{"formula": "MnPS₃", "sg": "#12", "case": "+1.6% equibiaxial strain in (001)", "xc": "DFT-LDA", "net moment [μB/atom]": 0.00}
{"formula": "Sc₃AlN₄", "sg": "#187", "xc": "PET-OMAD-S (machine-learned potential)", "volume [Å³/atom]": 12.4}
{"formula": "Zr₃NbSe₈", "sg": "#25", "xc": "PBE+D3(BJ)", "density of states within about 0.4 eV of the Fermi level [states/eV per atom]": 0.277}
{"formula": "Mg₂CuTi", "sg": "#123", "case": "under 16 GPa", "xc": "GGA-PBEsol", "lattice constant a [Å]": 3.753, "lattice constant c [Å]": 4.103, "density [g/cm³]": 4.599, "mean distance to the nearest neighbour [Å]": 2.654, "mean distance from the Mg site to its 12 nearest neighbours [Å]": 2.738}
{"formula": "willemite-II Si₃N₄", "sg": "#220", "xc": "HSE06@PBE", "theoretical band gap [eV]": 5.50, "experiment": "Si3N4 (amorphous): band gap 5.0 eV (approximate value)"}
{"formula": "Pd₃CoSe₂Te₂", "sg": "#156", "case": "-1.2% equibiaxial strain in (0001)", "xc": "GGA-PBE", "strain normal to the (0001) plane [%]": 1.540}
{"formula": "4H-Ag", "case": "sheared by +2.25% between the [1-100] and [0001] axes", "xc": "PW91", "density of states within about 0.2 eV of the Fermi level [states/eV per atom]": 0.276, "mean Fermi velocity [10⁵ m/s]": 13.39}
{"formula": "Sn₂GeSiO₆", "sg": "#146", "xc": "GGA-PBEsol", "hole mass (harmonic mean over directions) [m_e]": 0.492}
{"formula": "TaSe₂", "sg": "#194", "xc": "PBE+D3(BJ)", "lattice constant a [Å]": 3.425, "lattice constant c [Å]": 12.69, "density [g/cm³]": 8.728, "mean distance to the nearest neighbour [Å]": 2.596, "experiment": "a = 3.437, c = 12.8 Å (powder XRD), density 8.669 g/cm³ (2H)"}
{"formula": "MgCd2SeTe2", "sg": "P3m1", "xc": "PET-MAD-S 1.6 (machine-learned potential)", "bulk modulus [GPa]": 40}
{"formula": "La₂CoTiO₆", "sg": "#225", "xc": "rev-vdW-DF2+U", "density of states at the Fermi level [states/eV per atom]": 0.218, "spin polarisation near the Fermi level [%]": 100, "largest spin moment on one atom [μB]": 0.876, "experiment": "La2CoTiO6 (P21/c): ordered moment 2.88 μB (for Co, 1.5 K, neutron powder diffraction)"}
{"formula": "TaNb₂CN₂", "sg": "#187", "xc": "PET-OMAD-S (machine-learned potential)", "energy of formation [eV/atom]": -1.03}
{"formula": "InGa₃Al₂N₆", "sg": "#156", "xc": "PET-OMAD-S (machine-learned potential)", "bulk modulus [GPa]": 174}
{"formula": "GaAlO₃", "sg": "#148", "xc": "HSE06@PBE", "theoretical smallest direct gap [eV]": 6.011, "experiment": "GaAlO3 (alloy, R-3c): band gap 6.45 eV (film, XPS energy-loss onset)"}
{"formula": "Hf₂WC₃", "sg": "#139", "xc": "r2SCAN+SOC", "volume [Å³/atom]": 11.6}
{"formula": "WSi₃C₄", "sg": "#156", "case": "+2.25% equibiaxial strain in (0001)", "xc": "SCAN", "density of states within about 0.4 eV of the Fermi level [states/eV per atom]": 0.177}
{"formula": "HgSiSb₂", "sg": "#123", "xc": "MACE-MPA-0 (machine-learned potential)", "volume [Å³/atom]": 27.7}
{"formula": "Mn₃Si", "sg": "#221", "xc": "GGA-PBEsol", "energy of formation [eV/atom]": -0.26, "experiment": "Mn3Si (Fm-3m): formation enthalpy -103 kJ/mol (298 K)"}
{"formula": "SnSi₂Ge₃", "sg": "#156", "case": "uniaxial [0001] strain of +2%, laterally clamped", "xc": "GGA-PBEsol", "mean distance to the nearest neighbour [Å]": 2.460, "shortest distance from Sn to its first shell of neighbours [Å]": 2.570, "longest distance from Sn to its first shell of neighbours [Å]": 2.677}
{"formula": "Cu₃TaAs₂I₂", "sg": "#35", "case": "under 6 GPa", "xc": "GGA-PBEsol", "remark": "without LO-TO splitting", "top optical phonon [cm-1]": 284}
{"formula": "Pt₂NCl", "sg": "#115", "xc": "GGA-PBE", "volume [Å³/atom]": 15.8}
{"formula": "WFe", "sg": "#65", "xc": "EAM (force field)", "volume [Å³/atom]": 13.8}
{"formula": "SnSiO₄", "sg": "#164", "xc": "rigid-ion Morse (force field)", "shear modulus (Hill average) [GPa]": 26.78, "Young's modulus (Hill average) [GPa]": 73.23, "elastic constant C11 [GPa]": 120.9, "elastic constant C12 [GPa]": 64.17, "elastic constant C13 [GPa]": 70.32, "elastic constant C33 [GPa]": 201.4}
{"formula": "Hf₆AlSiC₄", "sg": "#187", "xc": "r²SCAN", "density of states within about 0.4 eV of the Fermi level [states/eV per atom]": 0.244}
{"formula": "TaNb", "sg": "#65", "xc": "GGA-PBE", "density [g/cm³]": 12.48, "mean distance to the nearest neighbour [Å]": 2.868, "lattice constant a [Å]": 3.313, "lattice constant b [Å]": 4.682, "lattice constant c [Å]": 4.697, "mean distance from the Nb site to its 8 nearest neighbours [Å]": 2.871}
{"formula": "MgAu₄Sn", "sg": "#216", "xc": "SevenNet-0 (machine-learned potential)", "lowest optical phonon at the zone centre (negative if imaginary) [cm⁻¹]": -36.58}
{"formula": "InAlN₂", "sg": "#33", "case": "uniaxial strain ε = -1% along [010]", "xc": "DFT-LDA", "hole mass (harmonic mean over directions) [m_e]": 0.664}
{"formula": "HgVAl4Se8", "sg": "F-43m", "xc": "GGA-PBE", "net moment [μB/atom]": 0.21}
{"formula": "In₄PAs₂Sb", "sg": "#25", "xc": "GGA-PBEsol", "remark": "doubtful", "shear modulus (Hill average) [GPa]": 25.77, "Young's modulus (Hill average) [GPa]": 66.68, "Poisson's ratio (Hill average)": 0.294, "Vickers hardness (empirical estimate) [GPa]": 3.891, "longitudinal speed of sound in a polycrystal [km/s]": 4.021, "transverse speed of sound in a polycrystal [km/s]": 2.173}
{"formula": "Ti₂W₅", "sg": "#69", "case": "uniaxial [100] strain of +2%, laterally clamped", "xc": "RPBE", "density of states within about 0.2 eV of the Fermi level [states/eV per atom]": 0.850}
{"formula": "BaSrTi2O6", "sg": "P4mm", "xc": "PBE0+D3(BJ)-ATM", "theoretical smallest direct gap [eV]": 4.098, "experiment": "BaSrTi2O6 (alloy, Pm-3m): smallest direct gap 3.96 eV (film, optical transmittance)"}
{"formula": "PdTe₂", "sg": "#164", "case": "sheared by +1.12% between the [1-100] and [0001] axes", "xc": "LDA+SOC", "density of states within about 0.2 eV of the Fermi level [states/eV per atom]": 0.499}